Simulation summary

Within DFT-PBE, Li3Fe3NbO8 (R-3m) (-0.75% uniaxial strain along [0001]) is found to have a mean strain normal to the load axis of 0.096 %.
ZnGeN2 (R3m) (+1.6% biaxial strain in the (0001) plane, other dimensions held) was studied in mBJ (remark: doubtful: so small a gap may close between the k-points), where its theoretical band gap E_g equals 0.1 eV. As measured, unstrained ZnGeN2 (Pna21) has a band gap of 3.2 eV (powder, diffuse reflectance at room temperature).
Within DFT (LDA), zinc-blende InAs (+1.5% strain applied along the [111] axis) is found to have a cell volume per atom of 28 Å³ per atom. In experiments on unstrained InAs (F-43m), the volume is 27.79 Å³/atom (diffraction).
Within GFN1-xTB (tight binding), ordered Sn₀.₄Si₀.₆ (R3m) is found to have a cell volume per atom of 26 Å³ per atom.
Within LDA (VWN), TiPtIr₂Si₄ (Pm) is found to have a N(E) within ~0.2 eV of E_F of 0.432 states/eV per atom.
RePtS₂Te₂ (Imm2) (ε_biax = +1% in the (100) plane) was studied in DFT-PBEsol, where its a-axis length equals 6.874 Å, its unit-cell parameter b equals 7.671 Å, its c lattice constant equals 10.67 Å, its mass per unit volume equals 8.268 g/cm³, its mean nearest-neighbour (NN) spacing equals 2.459 Å and its shortest Re–neighbor distance in the first coordination shell equals 2.321 Å.
Cu3O4 (Fd-3m) (on the lattice of Co3O4) was studied in DFT-PBEsol, where its total magnetic moment per atom equals 0.3 μB/atom.
BaTiO₃ (P6₃/mmc) was studied in rev-vdW-DF2+U, where its theoretical band gap E_g equals 1.9 eV. Experiment gives BaTiO3 (tetragonal, P4mm) a band gap of 3.3 eV.
Within DFT-PBE, ordered Al₀.₅Ga₀.₅N (P3m1) (-1% strain applied along the [11̄00] axis) is found to have an a-axis length of 3.151 Å, a c lattice constant of 5.151 Å, a mass per unit volume of 4.645 g/cm³, a mean nearest-neighbour (NN) spacing of 1.918 Å, a shortest N–neighbor distance in the first coordination shell of 1.908 Å and a largest N–ligand distance in the first coordination shell of 1.982 Å.
A15 Nb₃Sb was studied in DFT-PBEsol (remark: doubtful), where its N(E) within ~0.2 eV of E_F equals 0.468 states/eV per atom.
ScInO3 (R3c) (-1% biaxial strain in the (10-10) plane) was studied in DFT-PBEsol (remark: without LO-TO splitting), where its highest optical phonon frequency at Γ equals 632 cm-1.
Within DFT-PBEsol, H₂CdO₂ (Cm) (+2% strain applied along the [100] axis) is found to have a strain energy of 0.472 meV atom⁻¹ and a longitudinal stress in uniaxial tension (+) or compression (−) of 0.837 GPa.
Within DFT-PBE, ZrTa₂WC₄ (Cmmm) (ε_biax = +3% in the (010) plane) is found to have an a-axis length of 6.551 Å, a unit-cell parameter b of 8.910 Å, a c lattice constant of 3.277 Å, a mass per unit volume of 11.90 g/cm³, a mean nearest-neighbour (NN) spacing of 2.217 Å and a shortest C–neighbor distance in the first coordination shell of 2.183 Å.
Within r²SCAN+D3(BJ), Bi2Sb2SeTe5 (R3m) is found to have a theoretical minimum direct energy gap of 0.192 eV.
InVC2 (P3m1) (P3m1 order with 40% unlike pairs) was studied in DFT-PBE (remark: doubtful: a label or description may not fit the structure that was computed), where its N(E) within ~0.4 eV of E_F equals 0.347 states/eV per atom and its energy measured from that of the P3m1 ordering with an unlike-pair fraction of 20% equals 5.697 meV atom⁻¹.
Within LDA+SOC, ScNbPb₄ (I422) is found to have a N(E) within ~0.2 eV of E_F of 0.679 states/eV per atom.